| compound | symmetry | case | method | remark | highest zone-center phonon [cm⁻¹] | experiment |
|---|---|---|---|---|---|---|
| AuNiTi2 | P4mm, #99 | -1.2% equibiaxial strain in (100) | DFT-PBEsol | without LO-TO splitting | 306 | - |
| Ta2Ru3Al | P4/mmm | - | DFT-PBEsol | without LO-TO splitting | 348 | - |
| ordered Mg0.25Cd0.75Te | P3m1, #156 | uniaxial [1-100] strain of +2%, laterally clamped | DFT-r2SCAN | without LO-TO splitting | 251 | - |
| NiPt2W | I4/mmm, #139 | in the WRu2Ni lattice | DFT-HSE06 | without LO-TO splitting | 260 | - |
| IrNbGe | P-6m2, #187 | - | optB88-vdW | without LO-TO splitting | 244 | - |
| ZrTi2Pt3Si3 | P3m1 | - | DFT-r2SCAN | without LO-TO splitting | 335 | - |
| InCuZr | P6_3mc, #186 | in the ZrAuIn lattice | SevenNet-l3i5 (machine-learned potential) | without LO-TO splitting | 160 | - |
| ε-CoSi | - | - | GFN1-xTB (tight binding) | without LO-TO splitting | 412 | highest zone-centre phonon = 420 cm⁻¹ (single crystal, infrared reflectivity) |